Calculated properties

With r2SCAN meta-GGA, we obtain for a Mn substitutional on Ag in zinc-blende silver(I) iodide (1 in 16) a lattice constant a of 6.572 Å, a mean distance from the doped site to its 4 nearest neighbours of 2.734 Å and a change in volume per atom of -0.220 %.

Calculations on a 2D form of ordered Al0.5Ga0.5N with GGA-PBE yield a lattice constant a of 3.172 Å, a mean distance to the nearest neighbour of 1.818 Å, a height between the outermost atoms of 0.000 Å, a mean distance from Al to its 3 nearest neighbours of 1.808 Å and a mean distance from Ga to its 3 nearest neighbours of 1.855 Å.

Calculations on a Ti substitutional on Zr (site 1 of 3) in ordered Hf0.25Zr0.75N [P-3m1] (16.7% Ti) with GGA-PBEsol yield a lattice constant a of 3.125 Å, a lattice constant c of 21.54 Å, a mean distance from the doped site to its 6 nearest neighbours of 2.194 Å and a change in volume per atom of -2.508 %.

With GGA-PBE, we obtain for Ge2SiN4 [Pm] a lattice constant a of 7.965 Å, a lattice constant b of 3.049 Å and a lattice constant c of 7.974 Å.

With GGA-PBE, we obtain for Al3NSb2 [P3m1] a lattice constant a of 3.962 Å, a lattice constant c of 10.11 Å, a density of 4.090 g/cm³, a mean distance to the nearest neighbour of 2.308 Å and a mean distance from N to its 4 nearest neighbours of 2.208 Å.

With GGA-PBE, we obtain for β-ZnP2 [P21/c] a lattice constant a of 8.878 Å, a lattice constant b of 7.329 Å, a lattice constant c of 7.612 Å, a density of 3.497 g/cm³, a mean distance to the nearest neighbour of 2.257 Å and a β of the conventional cell of 102.4 °. When it is measured, a = 8.863, b = 7.288, c = 7.56 Å (on the paper's own axes) and the density is 3.55 g/cm³ (β, monoclinic).

Calculations on bcc elemental silver with r2SCAN meta-GGA yield a lattice constant a of 3.267 Å, a density of 10.28 g/cm³, a mean distance to the nearest neighbour of 2.829 Å and a mean distance from Ag to its 8 nearest neighbours of 2.829 Å. In experiments on Ag (Fm-3m), the density is 10.5 g/cm³ (pure).

With GGA-PBE, we obtain for a Sn substitutional on As in Li2MnCoAs2 [P-4m2] (25% Sn) (remark: doubtful) a lattice constant a of 3.858 Å, a lattice constant c of 6.386 Å, a mean distance from the doped site to its 9 nearest neighbours of 2.689 Å and a change in volume per atom of 5.333 %.

With GGA-PBEsol, we obtain for Ge3Si [P-4m2] a lattice constant a of 3.963 Å and a lattice constant c of 5.600 Å.

Calculations on Zr2CO [P4/mmm] with r2SCAN meta-GGA yield a lattice constant a of 3.287 Å and a lattice constant c of 4.632 Å.

Calculations on ordered Cd0.8Zn0.2S0.6Se0.4 [Imm2] with GGA-PBEsol yield a lattice constant a of 4.105 Å, a lattice constant b of 20.78 Å, a lattice constant c of 5.815 Å, a density of 5.151 g/cm³, a mean distance to the nearest neighbour of 2.471 Å and a shortest distance between two atoms of 2.334 Å.

With r2SCAN meta-GGA, we obtain for lanthanum lutetium oxide (LaLuO3) [P21/m] a lattice constant a of 5.854 Å, a lattice constant b of 3.737 Å, a lattice constant c of 6.632 Å, a density of 8.284 g/cm³, a mean distance to the nearest neighbour of 2.252 Å and a β of the conventional cell of 90.96 °.

With r2SCAN meta-GGA, we obtain for a Zr substitutional on Sc in scandium aluminate (ScAlO3) [R3c] (25% Zr) a lattice constant a of 5.105 Å, a lattice constant c of 13.14 Å, a mean distance from the doped site to its 6 nearest neighbours of 2.180 Å and a change in volume per atom of 1.190 %.

Calculations on a Zn substitutional on Ga (site 4 of 4) in ordered GaTe0.75S0.25 [P1] (1 in 16) with r²SCAN+D3(BJ) yield a lattice constant a of 3.977 Å, a lattice constant b of 6.856 Å, a lattice constant c of 8.482 Å, a mean distance from the doped site to its 4 nearest neighbours of 2.557 Å and a change in volume per atom of -1.327 %.

Calculations on ScAlN2 [P3m1] with GGA-PBEsol yield a lattice constant a of 3.326 Å, a lattice constant c of 5.102 Å, a density of 3.396 g/cm³, a mean distance to the nearest neighbour of 1.939 Å and a shortest distance between two atoms of 1.884 Å.

With GGA-PBE, we obtain for a Bi substitutional on Si (site 1 of 3) in ordered Sn0.25Si0.25Ge0.5 [Pm] (1 in 6) a lattice constant a of 7.349 Å, a lattice constant b of 4.246 Å, a lattice constant c of 10.33 Å, a mean distance from the doped site to its 4 nearest neighbours of 2.771 Å and a change in volume per atom of 4.652 %.

With GGA-PBEsol, we obtain for TiNbRu2 [Fm-3m] a lattice constant a of 6.187 Å, a density of 9.619 g/cm³, a mean distance to the nearest neighbour of 2.679 Å and a shortest distance between two atoms of 2.679 Å.

Calculations on P substituting for C in TiMo3C2N2 [P-3m1] (25% P) with DFT-LDA yield a lattice constant a of 2.877 Å, a lattice constant c of 11.37 Å, a mean distance from the doped site to its 6 nearest neighbours of 2.417 Å and a change in volume per atom of 4.489 %.

Calculations on Zn substituting for Ga in Al3GaO6 [R3] (1 in 4) with GGA-PBEsol yield a lattice constant a of 4.837 Å, a lattice constant c of 13.14 Å, a mean distance from the doped site to its 6 nearest neighbours of 2.059 Å and a change in volume per atom of 0.396 %.

With GGA-PBEsol, we obtain for a Co substitutional on Ag (next to 3 F and 2 N) in Ag2Nb2N3F3 [C2] (25% Co) a lattice constant a of 9.837 Å, a lattice constant b of 5.562 Å, a lattice constant c of 5.844 Å, a mean distance from the doped site to its 5 nearest neighbours of 2.090 Å and a change in volume per atom of 0.572 %.

With GGA-PBEsol, we obtain for a B substitutional on Si (next to 4 Si) in ordered Si0.5Ge0.375Sn0.125 [P3m1] (1 in 16) a lattice constant a of 3.941 Å, a lattice constant c of 13.11 Å, a mean distance from the doped site to its 4 nearest neighbours of 2.128 Å and a change in volume per atom of -2.924 %.

With GGA-PBE, we obtain for ordered Sc0.5In0.5N [R-3m] a lattice constant a of 3.283 Å, a lattice constant c of 15.75 Å, a density of 6.364 g/cm³, a mean distance to the nearest neighbour of 2.285 Å and a shortest distance between two atoms of 2.264 Å.

Calculations on an O substitutional on N in calcium diazenide (CaN2) [I4/mmm] (1 in 16) with r2SCAN meta-GGA yield a lattice constant a of 3.614 Å, a lattice constant c of 5.964 Å, a mean distance from the doped site to its nearest neighbour of 1.511 Å and a change in volume per atom of 1.921 %.

Calculations on a N substitutional on O (site 2 of 3) in monoclinic indium germanate (7.14% N) with GGA-PBE yield a lattice constant a of 6.692 Å, a lattice constant b of 9.010 Å, a lattice constant c of 5.027 Å, a mean distance from the doped site to its 2 nearest neighbours of 1.857 Å and a change in volume per atom of -0.472 %.

Calculations on ScIn3O6 [R3] with GGA-PBE yield a lattice constant a of 5.509 Å and a lattice constant c of 14.67 Å.

Calculations on Zr3CN [R3c] with r2SCAN meta-GGA yield a lattice constant a of 5.700 Å and a lattice constant c of 15.97 Å.

With GGA-PBE, we obtain for ordered NbAs0.5P0.5 [Pc] a lattice constant a of 4.826 Å, a lattice constant b of 4.826 Å, a lattice constant c of 6.277 Å, a density of 7.176 g/cm³, a mean distance to the nearest neighbour of 2.570 Å and a β of the conventional cell of 112.6 °.

With GGA-PBE, we obtain for Nb substituting for W in double perovskite Ba2MgWO6 [Fm-3m] (1 in 4) a lattice constant a of 8.195 Å, a mean distance from the doped site to its 6 nearest neighbours of 2.008 Å and a change in volume per atom of 0.750 %.

With GGA-PBEsol, we obtain for Ca3SiO [Imma] a lattice constant a of 6.588 Å, a lattice constant b of 9.333 Å, a lattice constant c of 6.615 Å, a density of 2.683 g/cm³, a mean distance to the nearest neighbour of 2.485 Å and a mean distance from Si to its 12 nearest neighbours of 3.304 Å. In the lab, it shows a = 6.67, b = 9.43, c = 6.67 Å (powder X-ray diffraction, on the paper's own axes).

Calculations on Mg substituting for Li in LiAlO2 [P41212] (12.5% Mg) with GGA-PBEsol yield a lattice constant a of 5.226 Å, a lattice constant c of 6.312 Å, a mean distance from the doped site to its 4 nearest neighbours of 2.010 Å and a change in volume per atom of 3.039 %.

Calculations on a thin (001)-oriented layer of LiAg (about 9 Å thick) with GGA-PBE yield a lattice constant a of 4.732 Å, a lattice constant b of 4.732 Å, a mean distance to the nearest neighbour of 2.777 Å and a height between the outermost atoms of 7.713 Å.

Calculations on a S substitutional on P in tungsten phosphide (WP) [P-6m2] (12.5% S) with GGA-PBEsol yield a lattice constant a of 3.214 Å, a lattice constant c of 3.192 Å, a mean distance from the doped site to its 6 nearest neighbours of 2.448 Å and a change in volume per atom of -0.104 %.